{"compound": "BiAgCa2S4", "space_group": "Fmmm", "method": "r2SCAN meta-GGA", "magnetization M [μB per atom]": 0.0}
{"compound": "barium cerium oxide", "space_group": "Pm-3m", "method": "HSE06 hybrid DFT", "calculated lowest direct bandgap [eV]": 4.49, "expt.": "BaCeO3 (Pnma): optical gap 3.1 eV (powder, onset of absorption edge, air-annealed, optical transmission)"}
{"compound": "BaSiB2O6", "space_group": "P2_1/c", "method": "r2SCAN meta-GGA", "atomic volume [Å³/atom]": 11}
{"compound": "Lu6Ni16Si7", "space_group": "Fm-3m", "method": "r2SCAN meta-GGA", "formation energy from the elements [eV/atom]": -0.7}
{"compound": "OsVP", "space_group": "Pnma", "system": "spin polarisation off", "method": "r2SCAN meta-GGA", "atomic volume [Å³/atom]": 13}
{"compound": "Co2LiSb3As3", "space_group": "R-3", "method": "GGA-PBE", "formation energy from the elements [eV/atom]": -0.2}
{"compound": "Pt2Au2S3", "space_group": "I41/amd", "method": "HSE06 hybrid DFT", "calculated band-gap energy [eV]": 1.8}
{"compound": "lanthanum orthoniobate", "space_group": "I4_1/a", "method": "HSE06 hybrid DFT", "calculated lowest direct bandgap [eV]": 5.93, "density [g/cm^3]": 5.80, "energy relative to the most stable decomposition products [meV per atom]": -92, "expt.": "LaNbO4 (monoclinic fergusonite, C2/c): band gap 4.35 eV (powder, UV-vis diffuse reflectance); LaNbO4 (monoclinic, C2/c): density 5.906 g/cm³ (powder, X-ray density, XRD unit cell)"}